With r²SCAN, we obtain for In [I4/mmm] (at 2 GPa) (remark: doubtful: it relaxed to a cell whose proportions differ from the given one's by over 8%) a density of states within about 0.2 eV of the Fermi level of 0.394 states/eV per atom, a mean Fermi velocity of 16.54 10⁵ m/s, a Drude plasma energy (mean over directions) of 11.01 eV, a Drude plasma energy (in the basal plane) of 10.73 eV, a Drude plasma energy (along c) of 11.56 eV and a resistivity times mean free path, ρλ (mean over directions) of 7.141 10⁻¹⁶ Ω m². In experiments on In (I4/mmm) at ambient pressure, the plasma energy is 10.9 eV (unrestricted Drude plus two-Lorentz fit).
With PBE, we obtain for TiTaCu2 [No. 187] a density of states within about 0.2 eV of the Fermi level of 1.036 states/eV per atom.
With PBEsol, we obtain for TaMo2CN2 [P3m1] a density of states within about 0.2 eV of the Fermi level of 0.324 states/eV per atom, a shear modulus (Hill average) of 217.7 GPa, a Young's modulus (Hill average) of 545.0 GPa, an elastic constant C11 of 642.4 GPa, an elastic constant C12 of 191.8 GPa and an elastic constant C13 of 216.7 GPa.
With r2SCAN+SOC, we obtain for WSiC2 [No. 156] a density of states within about 0.2 eV of the Fermi level of 0.247 states/eV per atom and a mean Fermi velocity of 4.909 10⁵ m/s.
With WC, we obtain for SrZn5 [No. 191] (in the unit cell of SrAg5) a density of states within about 0.2 eV of the Fermi level of 0.429 states/eV per atom.
With r²SCAN, we obtain for W2IrCu [Pmm2] a density of states within about 0.2 eV of the Fermi level of 0.609 states/eV per atom, a mean Fermi velocity of 4.200 10⁵ m/s, a Drude plasma energy (mean over directions) of 5.037 eV and a resistivity times mean free path, ρλ (mean over directions) of 9.876 10⁻¹⁶ Ω m².
With r²SCAN, we obtain for AlB2-type YB2 (biaxial ε_∥ = -0.75%, (10-10) plane) a density of states within about 0.2 eV of the Fermi level of 0.282 states/eV per atom, a mean Fermi velocity of 6.516 10⁵ m/s, an energy relative to the unstrained cell of 1.796 meV/atom and a mean in-plane stress, positive in tension of -3.222 GPa.
Calculations on cubic Laves phase CaNi2 with revPBE yield a density of states within about 0.2 eV of the Fermi level of 0.969 states/eV per atom.
With PBE, we obtain for TiN a density of states within about 0.2 eV of the Fermi level of 0.408 states/eV per atom, a mean Fermi velocity of 7.231 10⁵ m/s, a Drude plasma energy (mean over directions) of 7.875 eV and a resistivity times mean free path, ρλ (mean over directions) of 5.960 10⁻¹⁶ Ω m². In the lab, it shows a plasma energy of 7 eV.
With r²SCAN, we obtain for fcc Ca [Fm-3m] (-4.5% biaxial strain in the (001) plane, other dimensions held) a density of states within about 0.2 eV of the Fermi level of 1.149 states/eV per atom, a mean Fermi velocity of 4.108 10⁵ m/s, a Drude plasma energy (mean over directions) of 4.351 eV, a Drude plasma energy (in the basal plane) of 4.379 eV, a Drude plasma energy (along c) of 4.295 eV and a resistivity times mean free path, ρλ (mean over directions) of 12.92 10⁻¹⁶ Ω m².
With LDA, we obtain for RuWN [No. 129] a density of states within about 0.2 eV of the Fermi level of 0.679 states/eV per atom.
With PBE+SOC, we obtain for NiRuAl2 [No. 123] a density of states within about 0.2 eV of the Fermi level of 0.350 states/eV per atom and a mean Fermi velocity of 5.296 10⁵ m/s.